DFT results

| crystal | space group | system | method | remark | result | experimental value |
|---|---|---|---|---|---|---|
| vanadium nitride | P6₃/mmc | - | GFN1-xTB (tight binding) | - | volume 8 Å³/atom | VN (Fm-3m): volume = 8.82 Å³/atom (293 K, diffraction) |
| VTaO₄ | Cmmm | pressure: 20 GPa | AM05 | - | net magnetic moment 0.3 μB/atom | - |
| Cr₂PI | Pmn2₁ | uniaxial [001] strain of +2% | DFT-PBE | - | density of states within about 0.2 eV of the Fermi level 0.667 states/eV per atom; largest spin moment on one atom 3.088 μB; energy relative to the unstrained cell 1.400 meV/atom; uniaxial stress, positive in tension 1.135 GPa | - |
| TiVSi₂ | Pmmm | - | DFT-PBE | - | bulk modulus 147 GPa | - |
| CdZnIn4O8 | F-43m | at 20 GPa | WC | - | mean electron effective mass 0.20 m_e | - |
| RbH₈AlN₄ | P4/n | - | PW91 | doubtful: it includes the strain energy of another functional's geometry | formation energy -0.5 eV/atom | - |
| thallium lead iodide | Pm3̄m | using the CsPbI₃ cell parameters | PET-MAD-S 1.6 (machine-learned potential) | - | shear modulus (Hill average) 5.17 GPa; Young's modulus (Hill average) 13.80 GPa; elastic constant C11 34.97 GPa; elastic constant C12 3.43 GPa; elastic constant C44 1.88 GPa; Poisson's ratio (Hill average) 0.335 | - |
| Ba₂PtAuAs₂ | P6̄m2 | -0.75% equibiaxial strain in (112̄0) | DFT-PBE | - | strain normal to the (11-20) plane 0.562 % | - |
| Sr₂HfZrO₆ | I4/m | +0.8% equibiaxial strain in (001) | DFT (r2SCAN) | - | mean electron effective mass 0.66 m_e | - |
| beta-GaAlO₃ | - | - | vdW-DF2 | - | hole mass (harmonic mean over directions) 4.180 m_e | - |
| CdZn2O3 | Cm | +2% uniaxial strain along [010], other dimensions held | HSE06@PBE | - | calculated smallest direct gap 1.736 eV | - |
| Rb₂Ge₂Cl₃Br₃ | P4̄m2 | - | HSE06@PBE | - | calculated band gap 0.9 eV | - |
| VSnPtSe₆ | P3m1 | uniaxial [112̄0] strain of +1.5% | rev-vdW-DF2 | - | net magnetic moment 0.1 μB/atom | - |
| Pt₆ZnSn | P4/mmm | - | DFT-PBEsol | - | density of states within about 0.2 eV of the Fermi level 0.730 states/eV per atom | - |
| CuGaSn2O6 | Pmm2 | - | DFT (LDA) | - | calculated band gap 0.0 eV | - |
| Ag₅CuGaSn | Pmm2 | +1.5% [100] uniaxial strain, lateral dimensions fixed | CHGNet 0.3.0 (machine-learned potential) | - | energy relative to the unstrained cell 1.191 meV/atom; uniaxial stress, positive in tension 1.360 GPa | - |